As measured, unstrained CuGaO2 (Pna21) has a volume of 11.90 Å³/atom (293 K, diffraction). We ran r2SCAN on beta-CuGaO₂ (-0.8% uniaxial strain along [001]) and found that its volume is 11.8 Å³/atom.
When Au₈Ag₃ in C2/m, no. 12 is calculated with r2SCAN, the volume is 17.5 Å³/atom.
We ran r2SCAN on Pd₄ZnO₈ in R3̄m, no. 166 and found that its volume is 12.5 Å³/atom.
We ran r2SCAN on LiAgIn₂Se₄ in I4̄, no. 82 (-1% biaxial strain in the (100) plane) and found that its volume is 27.0 Å³/atom.
We ran SCAN0 on SiSn in F4̄3m, no. 216 (-0.75% biaxial strain in the (111) plane) and found that its volume is 26.3 Å³/atom.
When Co₄PtPd₂Ni₃ in P4mm, no. 99 (at 15 GPa) is calculated with EAM (force field), the volume is 11.4 Å³/atom.
We ran PBEsol on Sc2CuInO5 in P3m1 (at 6 GPa) and found that its volume is 11.3 Å³/atom.
When GaAl₅P₄As₂ in Cm, no. 8 (+1% biaxial strain in the (001) plane) is calculated with GFN1-xTB (tight binding), the volume is 21.9 Å³/atom.
We ran MACE-MPA-0 (machine-learned potential) on HfCrPd₆ in P4/mmm, no. 123 and found that its volume is 15.8 Å³/atom.
When CsO₂Cl in Cmcm, no. 63 (-1.5% biaxial strain in the (100) plane) is calculated with HSE06, the volume is 23.8 Å³/atom.
When LiSr₂AuO₄ in P4/mmm, no. 123 (-2% biaxial strain in the (001) plane) is calculated with r2SCAN, the volume is 13.5 Å³/atom.
We ran r2SCAN on MgCa in Pm3̄m, no. 221 and found that its volume is 31.4 Å³/atom.
Experiment gives Sr2Ge (Pnma) a volume of 33.67 Å³/atom (diffraction). When Co2Si-type Sr₂Ge is calculated with MACE-MPA-0 (machine-learned potential), the volume is 33.6 Å³/atom.
We ran PBEsol on Cd₅BeS₃Te₃ in Cm, no. 8 (-3.6% biaxial strain in the (001) plane) and found that its volume is 25.9 Å³/atom.
When TiPt₂S₅Se in Cm, no. 8 (-0.75% uniaxial strain along [100]) is calculated with r²SCAN+D3(BJ), the volume is 19.3 Å³/atom.
In experiments on In3S4 (Fd-3m), the volume is 22.02 Å³/atom (diffraction). When In₃S₄ in Cmmm, no. 65 is calculated with LDA, the volume is 22.0 Å³/atom.
Measurements on C4H10O (P1) at ambient pressure find a volume of 7.99 Å³/atom (110 K, diffraction). We ran HSE06+D3(BJ) on C₄H₁₀O in P1, no. 1 (at 6 GPa) and found that its volume is 5.9 Å³/atom.
When Mo₂Ru₃ in P3m1, no. 156 (+1.5% uniaxial strain along [0001]) is calculated with r2SCAN, the volume is 14.5 Å³/atom.
We ran HSE06 on AgSn₄ in Ccce, no. 68 and found that its volume is 25.6 Å³/atom.
When K₂TaI₆ in Fm3̄m, no. 225 is calculated with MACE-MPA-0 (machine-learned potential), the volume is 42.1 Å³/atom.
As measured, AsO2 (Pnma) has a volume of 13.63 Å³/atom (diffraction). When AsO2 in I41/amd is calculated with PET-OMAD-S (machine-learned potential), the volume is 12.4 Å³/atom.
When Zr4Ni4Si3Ge in Pm is calculated with HSE06, the volume is 15.0 Å³/atom.
We ran HSE06 on CsPH in P1, no. 1 and found that its volume is 33.2 Å³/atom.
We ran r²SCAN-L on MgInSnSb in P4mm, no. 99 and found that its volume is 26.1 Å³/atom.